First-principles data

Crystal; Space group; System; experimental value; Functional; Remark; Result
Sc5InN6; Pmmm; O substituting for N (site 2 of 4), 1 in 12; -; DFT (r2SCAN); -; "cell length a 3.195 angstrom; cell parameter along the b axis 4.546 angstrom; lattice parameter c 9.557 angstrom; average bond length at the dopant site (6 nearest neighbors) 2.319 angstrom; atomic volume change ΔΩ/Ω0 -0.219 %"
TaNb4Se2S2; C2/m; Br substituting for S, 1 in 6; -; DFT (r2SCAN); -; "cell length a 13.82 angstrom; cell parameter along the b axis 3.376 angstrom; lattice parameter c 9.746 angstrom; average bond length at the dopant site (6 nearest neighbors) 2.939 angstrom; atomic volume change ΔΩ/Ω0 1.310 %"
MgPtPdGe; F-43m; -; -; DFT (r2SCAN); -; cell length a 6.251 angstrom
Sc3Pt2Cu3; P-62m; -; -; DFT (r2SCAN); -; "cell length a 6.622 angstrom; lattice parameter c 3.603 angstrom; mass density 8.683 g/cc; mean nearest-neighbour distance 2.637 angstrom; average distance d_avg from Pt to the 9 nearest atoms 2.713 angstrom"
InAu3Sn; Pmmn; -; -; DFT (r2SCAN); -; "cell length a 3.908 angstrom; cell parameter along the b axis 5.597 angstrom; lattice parameter c 9.768 angstrom; mass density 12.81 g/cc; mean nearest-neighbour distance 2.793 angstrom; minimum interatomic distance 2.776 angstrom"
IrCu3; P63/mmc; -; -; DFT (r2SCAN); -; "cell length a 5.189 angstrom; lattice parameter c 4.204 angstrom; mass density 12.97 g/cc; mean nearest-neighbour distance 2.575 angstrom; minimum interatomic distance 2.570 angstrom"
alpha-NbPd3; -; Ta at the Nb position, 1/9 substitution; -; DFT (r2SCAN); -; "cell length a 3.900 angstrom; lattice parameter c 8.023 angstrom; average bond length at the dopant site (12 nearest neighbors) 2.778 angstrom; atomic volume change ΔΩ/Ω0 -0.059 %"
Y2CuAs2; P63/mmc; -; -; DFT (r2SCAN); -; "cell length a 4.102 angstrom; lattice parameter c 14.40 angstrom"
Mo2SnS6; P3m1; Te at the S position (site 5 of 6), 1/24 substitution; -; r2SCAN+D3(BJ); -; "cell length a 3.323 angstrom; lattice parameter c 18.57 angstrom; average bond length at the dopant site (3 nearest neighbors) 2.715 angstrom; atomic volume change ΔΩ/Ω0 1.954 %"
Ti4AuAsN2; P-6m2; Ge at the As position, 1/4 substitution; -; DFT (r2SCAN); -; "cell length a 3.085 angstrom; lattice parameter c 12.69 angstrom; average bond length at the dopant site (6 nearest neighbors) 2.616 angstrom; atomic volume change ΔΩ/Ω0 -0.140 %"
B4 MgS; -; -; MgS (cubic, Fm-3m): density 2.68 g/cm³ (theoretical density); hybrid DFT (HSE06); -; "cell length a 4.027 angstrom; lattice parameter c 6.448 angstrom; mass density 2.067 g/cc; mean nearest-neighbour distance 2.449 angstrom; minimum interatomic distance 2.449 angstrom"
AgCd2GaS2Se2; Cm; -; -; DFT (r2SCAN); -; "cell length a 15.10 angstrom; cell parameter along the b axis 4.075 angstrom; lattice parameter c 7.269 angstrom"
AgP2BiSe6; R-3; -; a = 6.652, c = 39.615 Å (293 K, diffraction); r2SCAN+D3(BJ); -; "cell length a 6.660 angstrom; lattice parameter c 39.90 angstrom; mass density 5.542 g/cc; mean nearest-neighbour distance 2.323 angstrom; mean interlayer spacing ⟨d⟩ 6.650 angstrom"
GaAlAsSb; P3m1; Ge at the Sb position (next to 4 Ga), 1/9 substitution; -; DFT (r2SCAN); -; "cell length a 4.153 angstrom; lattice parameter c 20.52 angstrom; average bond length at the dopant site (4 nearest neighbors) 2.430 angstrom; atomic volume change ΔΩ/Ω0 -1.446 %"
YCo2In; Pmma; Cd at the In position, 1/8 substitution; -; DFT (r2SCAN); -; "cell length a 4.975 angstrom; cell parameter along the b axis 4.003 angstrom; lattice parameter c 7.277 angstrom; average bond length at the dopant site (4 nearest neighbors) 2.842 angstrom; atomic volume change ΔΩ/Ω0 -0.157 %"
ScRh2Si2; I4/mmm; -; -; DFT (r2SCAN); -; "cell length a 3.973 angstrom; lattice parameter c 9.768 angstrom; mass density 6.613 g/cc; mean nearest-neighbour distance 2.487 angstrom; minimum interatomic distance 2.336 angstrom"
Ba3UFeSe6; R-3c; -; a = 12.484, c = 13.926 Å (K4CdCl6 type); DFT (PBEsol); not the ground state; "cell length a 12.34 angstrom; lattice parameter c 13.59 angstrom"
Zn8S4Se3Te; Pmm2; -; -; DFT (r2SCAN); -; "cell length a 3.953 angstrom; cell parameter along the b axis 15.81 angstrom; lattice parameter c 5.571 angstrom"
BeMg3S4; I-42m; -; -; hybrid DFT (HSE06); -; "cell length a 5.473 angstrom; lattice parameter c 10.82 angstrom; mass density 2.153 g/cc; mean nearest-neighbour distance 2.254 angstrom; average distance d_avg from Be to the 4 nearest atoms 2.141 angstrom"
SnGe2Si4; P1; Tl at the Sn position (next to 1 Ge, 1 Si and 2 Sn), 1/4 substitution; -; DFT (r2SCAN); -; "cell length a 3.912 angstrom; cell parameter along the b axis 6.947 angstrom; lattice parameter c 12.19 angstrom; average bond length at the dopant site (4 nearest neighbors) 2.694 angstrom; atomic volume change ΔΩ/Ω0 -0.083 %"
Zr2NiS4; Cm; -; -; DFT (r2SCAN); -; "cell length a 13.24 angstrom; cell parameter along the b axis 3.688 angstrom; lattice parameter c 6.315 angstrom"
ScAgZrS4; Imma; O at the S position (next to 1 Ag, 2 Sc and 1 Zr), 1/16 substitution; -; DFT (r2SCAN); -; "cell length a 7.568 angstrom; cell parameter along the b axis 7.491 angstrom; lattice parameter c 10.67 angstrom; average bond length at the dopant site (4 nearest neighbors) 2.298 angstrom; atomic volume change ΔΩ/Ω0 -2.293 %"
In2Al3Sb5; I-4m2; P at the Sb position (site 2 of 3), 1/15 substitution; -; DFT (r2SCAN); -; "cell length a 4.435 angstrom; lattice parameter c 31.43 angstrom; average bond length at the dopant site (4 nearest neighbors) 2.521 angstrom; atomic volume change ΔΩ/Ω0 -2.208 %"
BaYSe2H; P4/mmm; -; -; hybrid DFT (HSE06); -; "cell length a 5.542 angstrom; lattice parameter c 4.291 angstrom; mass density 4.853 g/cc; mean nearest-neighbour distance 2.668 angstrom; average distance d_avg from Se to the 2 nearest atoms 2.771 angstrom"
AgAlSe2; P42/m; Si substituting for Al, 1 in 8; -; DFT (r2SCAN); -; "cell length a 6.243 angstrom; lattice parameter c 6.143 angstrom; average bond length at the dopant site (4 nearest neighbors) 2.461 angstrom; atomic volume change ΔΩ/Ω0 -0.351 %"
Sc4SbS3; P63/mmc; Pb at the Sb position, 1/6 substitution; -; DFT (r2SCAN); -; "cell length a 3.753 angstrom; lattice parameter c 25.40 angstrom; average bond length at the dopant site (6 nearest neighbors) 2.963 angstrom; atomic volume change ΔΩ/Ω0 -0.025 %"
Ti2Ni2Al; P4/mbm; -; -; DFT (r2SCAN); -; "cell length a 6.747 angstrom; lattice parameter c 3.028 angstrom; mass density 5.785 g/cc; mean nearest-neighbour distance 2.489 angstrom; minimum interatomic distance 2.449 angstrom"
In3Al2N4As; Cm; Ge at the Al position (next to 1 N), 1/6 substitution; -; DFT (r2SCAN); -; "cell length a 6.119 angstrom; cell parameter along the b axis 3.533 angstrom; lattice parameter c 14.74 angstrom; average distance from the dopant site to its nearest neighbor 1.892 angstrom; atomic volume change ΔΩ/Ω0 0.841 %"
Sc3In3AlN7; R3m; Ti at the Sc position (site 1 of 3), 1/9 substitution; -; DFT (r2SCAN); -; "cell length a 3.184 angstrom; lattice parameter c 54.45 angstrom; average bond length at the dopant site (6 nearest neighbors) 2.170 angstrom; atomic volume change ΔΩ/Ω0 -0.861 %"
Y4As3Te; Pmmm; I at the Te position, 1/4 substitution; -; DFT (r2SCAN); -; "cell length a 4.158 angstrom; cell parameter along the b axis 5.915 angstrom; lattice parameter c 8.408 angstrom; average bond length at the dopant site (6 nearest neighbors) 3.115 angstrom; atomic volume change ΔΩ/Ω0 0.138 %"
Ni2As; Fm-3m; -; -; DFT (r2SCAN); -; "cell length a 5.421 angstrom; mass density 8.019 g/cc; mean nearest-neighbour distance 2.347 angstrom; minimum interatomic distance 2.347 angstrom"
ZnGeSn2O6; R3; -; -; DFT (r2SCAN); -; "cell length a 5.414 angstrom; lattice parameter c 14.12 angstrom"